[rVV10] C16H6Cl2N4 (space group P21/c): electron effective mass = 2.30 electron masses
[optPBE-vdW] Ti2MnAu9 (space group P4/mmm, tetragonal): density of states within about 0.4 eV of the Fermi level = 1.052 states/eV per atom, spin polarisation near the Fermi level = 17.35 %, largest spin moment on one atom = 4.129 μB
[DFT (PBEsol)] ZnFeO2 (space group Pmmm): longitudinal speed of sound in a polycrystal = 6.262 km/s, transverse speed of sound in a polycrystal = 2.898 km/s, elastic Debye temperature = 456.1 K
[DFT (r2SCAN)] LiScPb2O6 (space group P-31m, trigonal): hole mass (harmonic mean over directions) = 1.349 m_e
[hybrid DFT (HSE06)] Ti2Ni7 (space group Fmmm, orthorhombic): theoretical band gap = 0.00 eV
[GLLB-SC] SnS2, 2D slab, ε_biax = +2.4% in plane: hole mass (harmonic mean over directions) = 0.561 m_e
[hybrid DFT (HSE06)] Ru2B3 (space group P63/mmc, hexagonal): volume = 9.2 Å³ per atom; vs experiment: volume 9.36 Å³/atom (diffraction)
[SevenNet-l3i5 (machine-learned potential)] Al5NAs2Sb2 (space group Cm, monoclinic): volume = 23.5 Å³ per atom
[DFT (PBEsol)] Ta3Zr2CN4 (space group P3m1, trigonal): volume = 11.3 Å³ per atom
[DFT (PBEsol)] Cs2PbSi (space group Cmcm, orthorhombic): volume = 41.3 Å³ per atom
[HSE12s] Hf3Pd2Al3 (space group P-62m, hexagonal), uniaxial strain ∥ [1-100]: -1%: density of states within about 0.2 eV of the Fermi level = 0.459 states/eV per atom, energy relative to the unstrained cell = 0.658 meV/atom, uniaxial stress, positive in tension = -1.100 GPa
[r²SCAN+SOC] MgTaAu6 (space group P4/mmm, tetragonal): theoretical band gap = 0.00 eV